Simulation summary

An aluminum-for-niobium substitution (Al_Nb) in niobium(IV) carbide (space group F-43m) (sublattice concentration 1/16) was studied in DFT (LDA) (remark: doubtful: it includes the strain energy of another functional's geometry), where its substitution energy equals 0.81 eV.
The (10-10) facet of wurtzite gallium(III) phosphide (film thickness 10.1 Å) was studied in DFT (LDA), where its calculated smallest direct gap equals 1.493 eV. Experimentally, GaP (P63mc) has a band gap of 2.19 eV (nanostructure, film, 10 K, photoluminescence excitation).
Within DFT-PBEsol, CaSn3Se2S2 (space group P4/mmm) is found to have a volume of 24.8 Å³ per atom.
A neutral iron-on-manganese antisite defect (Fe_Mn) in MnFe2Al (space group I4/mmm) (32 atoms per supercell) was studied in DFT-PBEsol, where its net spin moment of the cell equals 1.033 μB and its largest spin moment on one atom equals 2.299 μB.
The (010) facet of hafnium zirconate (space group Pmmn) (film thickness 3.6 Å) was studied in DFT (r2SCAN), where its calculated smallest direct gap equals 4.240 eV.
A neutral vacant germanium site (Va_Ge) in tungsten digermanide (space group I4/mmm) (27 atoms per supercell) was studied in DFT-PBEsol, where its density of states within about 0.4 eV of the Fermi level equals 0.370 states/eV per atom.
Sb substituting for Ge in Sn2CGe (space group P-4m2) (1 in 8) was studied in DFT (r2SCAN), where its substitution energy equals 0.54 eV.
Within DFT-PBE, Ge6Si (space group C2/m) is found to have a lattice constant a of 17.59 Å, a lattice constant b of 4.041 Å, a lattice constant c of 9.888 Å, a density of 4.727 g/cm³, a mean distance to the nearest neighbour of 2.454 Å and a β of the conventional cell of 111.9 °.